orthorhombic Ba2CoO3 (barium cobalt oxide) (space group Immm) / HISS (remark: doubtful) / volume 16.6 Å³/atom
monoclinic Hf2ZrN (hafnium zirconium nitride) (space group C2) / PET-OMat-S (machine-learned potential) / volume 17.7 Å³/atom
K3SbS2Se2 (space group Fmm2) / PBEsol / volume 30.1 Å³/atom
BaAg2Pb2 (space group I4/mmm) / HSE12s+SOC / volume 29.3 Å³/atom
trigonal BaIrRhO6 (barium iridium rhodium oxide) (space group P312) / HSE06 / volume 14.8 Å³/atom
orthorhombic CsKPt3Se4 (cesium potassium platinum selenide) (space group Fmm2) / r2SCAN0 / volume 28.5 Å³/atom
trigonal InAl2N3 (indium aluminum nitride) (space group P-3m1), at 1.5 gigapascals / WC / volume 9.7 Å³/atom
monoclinic BiNbO4 (bismuth niobate) (space group C2/c), (001) biaxial strain, ε = -2% / MACE-MPA-0 (machine-learned potential) / volume 13.3 Å³/atom; vs lab value: unstrained BiNbO4 (P-1): volume = 13.55 Å³/atom (diffraction)